DFT results

1. KAu2PSe4 [I222]: DFT (LDA) harmonic average of the effective mass of holes over crystal directions 0.685 mₑ
2. delta-AuSn [P63/mmc]: DFT-PBEsol (remark: without LO-TO splitting) highest-frequency Γ mode without LO–TO splitting 163 1/cm
3. In2Ga3AlSb6 [P3m1]: PET-MAD-S 1.6 (machine-learned potential) Hill-averaged shear modulus GH 25.55 GPa, Young's modulus E in the Hill approximation 64.74 GPa, C11 83.42 GPa, C12 30.80 GPa, C13 22.47 GPa, C33 98.69 GPa
4. SnWMoTe6 [Cm]: r2SCAN+rVV10 cell volume per atom 28 Å3/atom
5. MgSc2HfO6 [R3]: DFT (r2SCAN) (remark: doubtful) harmonic average of the effective mass of holes over crystal directions 5.603 mₑ
6. CdPt5Sb [P4/mmm]: hybrid DFT (HSE06) lowest optical-branch frequency at the BZ center (negative for an imaginary mode) 70.67 1/cm
7. hexagonal Si5C [P-6m2], -3% axial strain along [1-100] at fixed cross-section: MEAM (force field) lowest optical-branch frequency at the BZ center (negative for an imaginary mode) 56.94 1/cm
8. LiKMoO4 [I-4]: DFT (LDA) cell volume per atom 18 Å3/atom
9. monoclinic Al2S2IBr [Cm]: PET-OMat-S+D3(BJ) (machine-learned potential) Hill-averaged shear modulus GH 8.73 GPa, Young's modulus E in the Hill approximation 21.87 GPa, VRH Poisson's ratio 0.253
10. δ′-NbN [P63/mmc]: DFT (LDA) density of electronic states g(E) within roughly 0.2 eV on either side of the Fermi level 0.200 states/eV per atom, mean magnitude of the group velocity on the Fermi surface 4.908 10⁵ m/s
11. Sr2Mg4Pt2SnPb [Amm2]: HSE03 cell volume per atom 25 Å3/atom
12. tetragonal ScPtAu [I4mm]: PET-OMat-S (machine-learned potential) Hill-averaged shear modulus GH 36.61 GPa, Young's modulus E in the Hill approximation 100.1 GPa, C11 147.0 GPa, C12 127.2 GPa, C13 98.79 GPa, C33 191.7 GPa
13. tetragonal CaPtZn2 [P4/mmm]: rev-vdW-DF2 (remark: doubtful) mean magnitude of the group velocity on the Fermi surface 7.647 10⁵ m/s
14. tetragonal Rb2NaLiTe2 [P-4m2]: SevenNet-l3i5 (machine-learned potential) E_f -1.0 eV atom⁻¹
15. trigonal LuZr3Al8 [P3m1]: r2SCAN+D3(BJ) density of electronic states g(E) within roughly 0.4 eV on either side of the Fermi level 0.384 states/eV per atom
16. cubic chromium monocarbide [Fm-3m], biaxial ε∥ = -1.6%, (110) plane: PBEsol+DMFT largest local d moment surviving at long times in the paramagnet 0.663 μB, largest equal-time local magnetic moment of any d shell 1.998 μB, mass enhancement factor 1.688
17. orthorhombic Sc2Se2Te [Immm], biaxial ε∥ = +1.5%, (100) plane: PBEsol on HSE06 bands with spin–orbit coupling mean mobility of electrons over crystal directions at 300 K 51.41 cm²/Vs, 300 K electron mobility averaged within the strain plane 56.75 cm²/Vs, out-of-plane electron mobility at 300 K under in-plane strain 40.73 cm²/Vs, hole mobility at 300 K averaged over x, y and z 187.1 cm²/Vs, average hole mobility in the strained plane at 300 K 128.5 cm²/Vs, μh (300 K, perpendicular to the strained plane) 304.3 cm²/Vs
18. Y2ScRh3Ni3In3 [Imm2]: HSE12s density of electronic states g(E) within roughly 0.4 eV on either side of the Fermi level 0.435 states/eV per atom
19. orthorhombic LaTiC [Pmmn]: PET-OMat-S (machine-learned potential) cell volume per atom 21 Å3/atom
20. stranskiite (CuZn2As2O8): DFT-PBEsol E_f -1.3 eV atom⁻¹
21. Ba2Zn4AlGaCd2 [Amm2]: DFT-PBEsol (remark: without LO-TO splitting) highest-frequency Γ mode without LO–TO splitting 224 1/cm
22. tetragonal digallium pentatelluride [I4/m]: DFT (r2SCAN) lattice parameter a 8.147 angstrom, cell length c 6.919 angstrom, ρ_calc 5.623 g/cc, average nearest-neighbor distance ⟨dNN⟩ 2.707 angstrom [measured: a = 7.913, c = 6.848 Å (X-ray diffraction), density 5.85 g/cm³ (tetragonal)]
23. ScNi4Ag [F-43m]: DFT (r2SCAN) lowest optical-branch frequency at the BZ center (negative for an imaginary mode) 136.4 1/cm
24. tetragonal K2Ba2BiSb [P-4m2], 2/2 SL: DFT (r2SCAN) static dielectric constant κ 9
25. monoclinic MgAu2F8 [C2/m], biaxial ε∥ = -1.5%, (001) plane: rVV10 strain energy per atom 2.744 meV atom⁻¹, average in-plane stress (σxx + σyy)/2 (tensile > 0) -2.165 GPa
26. hexagonal SrRu2Ga3 [P6/mmm]: PET-MAD-S 1.6 (machine-learned potential) lowest optical-branch frequency at the BZ center (negative for an imaginary mode) 101.9 1/cm
27. MnCu2Al Heusler alloy [Fm-3m]: TM density of electronic states g(E) within roughly 0.2 eV on either side of the Fermi level 0.324 states/eV per atom, mean magnitude of the group velocity on the Fermi surface 7.659 10⁵ m/s, spin polarisation in the vicinity of the Fermi level 1.07 %, largest local magnetic moment (spin contribution) 3.438 μB [measured: ordered moment 4 μB (Heusler, for Mn)]
28. tetragonal BiCuSeO [P4/nmm], biaxial ε∥ = -0.75%, (001) plane: DFT-PBEsol (remark: doubtful) c-axis lattice thermal conductivity at 300 K 0.961 W m⁻¹ K⁻¹ [measured: BiCuSeO (P4/nmm): thermal conductivity 0.9 W/(m K) (298 K, total, undoped)]
29. rhombohedral IrPdO2 [R-3m]: DFT (r2SCAN) E_f -0.5 eV atom⁻¹
30. monoclinic Au3Sn6BiSb2 [C2/m], [001] axis strained uniaxially by -0.75%: DFT (r2SCAN) lattice parameter a 7.392 angstrom, b-axis lattice constant 12.73 angstrom, cell length c 7.065 angstrom, ρ_calc 9.331 g/cc, average nearest-neighbor distance ⟨dNN⟩ 2.883 angstrom, distance from tin to the closest atom in its first coordination shell 2.802 angstrom
31. monoclinic NaLa2RbTe4 [P2/m]: DFT (r2SCAN) (remark: doubtful) electron band mass 0.59 mₑ
32. orthorhombic RbBeBr2Cl [Cmc21]: evGW@r2SCAN calculated energy band gap 7.9 eV